DFT results

Q: What does a symmetry test for polarity (on r²SCAN+rVV10's structure) give for Ag2InS2I [Pnma]?
A: The intrinsic ferroelectric switching field Esw is 0.0 MV/cm.

Task: estimate the r²SCAN+rVV10, for the best-conducting or the mean polarisation result for KBi [P4/mmm].
Answer: lowest plasmon energy ħω_p (highest-conductivity or averaged polarization) 3.63 eV

Measurements on TaN (P6/mmm) find a volume of 11.31 Å³/atom (diffraction). Measurements on TaN (phase not stated) find a formation enthalpy of -252.3 kJ/mol (298 K).
Task: estimate the PBEsol result for rock-salt tantalum mononitride (compare: structure).
Answer: V_PBEsol 10.47 Å³/atom and PBEsol formation energy -1.044 eV/atom

Task: estimate the r²SCAN result for W4CaNa3O7N5 [P1].
Answer: magnetic moment per atom 0.00 Bohr magnetons per atom